Simulation summary

Measurements on In (I4/mmm) find a quadrupole coupling of 45.24 MHz (for In, for ¹¹⁵In, at 4.2 K, by nuclear quadrupole resonance, on a polycrystal). Within DFT (r2SCAN), In (space group Fddd) is found to have a Vzz(In) of -1.36 ×10²¹ V/m², an EFG asymmetry parameter η at the In site of 0.35, an In quadrupolar coupling magnitude of 25.3 MHz and a highest ν_NQR(In) of 4.18 MHz.
Within r2SCAN+U, BiPuO₄ (space group I4₁/amd) is found to have an average atomic basin volume of bismuth from Bader analysis of 15.4 Å3, an average atomic basin volume of plutonium from Bader analysis of 14.9 Å3 and an average atomic basin volume of oxygen from Bader analysis of 12.4 Å3.
AgTiMoO₆ (space group P1) was studied in DFT (r2SCAN), where its theoretical E_gap equals 0.53 eV.
GdF₃ (space group Pnma) was studied in DFT (r2SCAN), where its hole effective mass along [001] equals 12 m0, its mh* along a equals 18 m0 and its hole effective mass along b equals 19 m0.
Mg2InCr3S8 (space group R-3m) was studied in r2SCAN shifted to the HSE06 gap, where its zero-frequency electronic refractive index equals 2.56, its ε∞ equals 6.53, its index of refraction n for 589 nm light equals 2.77, its Δn(λ → ∞) equals 0.049, its optical anisotropy Δn (589 nm) equals 0.078 and its threshold energy for direct absorption of 1 per micrometer equals 2.80 eV.
Bi₃Se₂S₂ (space group C2/m) was studied in r2SCAN+rVV10, where its density of states at the Fermi level with spin-orbit coupling equals 0.35 per eV per atom.
Within r2SCAN with spin–orbit coupling, C₃₄H₂₀F₄O₂ (space group P1̄) is found to have an energy separation of the spin-split valence bands of 0.00 meV, a spin-splitting coefficient αVB of 0.00 eV Å, a conduction-band spin splitting of 0.00 meV and a spin-splitting coefficient α for conduction electrons of 0.00 eV Å.
Within DFT (r2SCAN), Li6ReO6 (space group P-1) is found to have a net magnetization of 0.08 μ_B/atom.
Cs₅Rb₂OCl (space group Cmc2₁) was studied in r2SCAN+rVV10, where its average volume per atom equals 69.8 Å3/atom.
Rh₃Bi₂S₂ (space group R3̄m) was studied in DFT (r2SCAN), where its Vzz(Rh) equals -5.76 ×10²¹ V/m², its EFG asymmetry parameter η at the Rh site equals 0.57, its Vzz(S) equals -0.34 ×10²¹ V/m², its EFG asymmetry parameter η at the S site equals 0.00, its S quadrupolar coupling magnitude equals 0.571 MHz and its highest ν_NQR(S) equals 0.285 MHz.
Experimentally, GeF2 (P212121) has a volume of 16.73 Å³/atom (diffraction). Within r2SCAN+rVV10, GeF2 (space group P212121) is found to have an average volume per atom of 15.2 Å3/atom.
Sc3CuN (space group Imma) was studied in DFT (r2SCAN), where its average atomic basin volume of scandium from Bader analysis equals 11.8 Å3, its average atomic basin volume of copper from Bader analysis equals 31.5 Å3 and its average atomic basin volume of nitrogen from Bader analysis equals 14.5 Å3.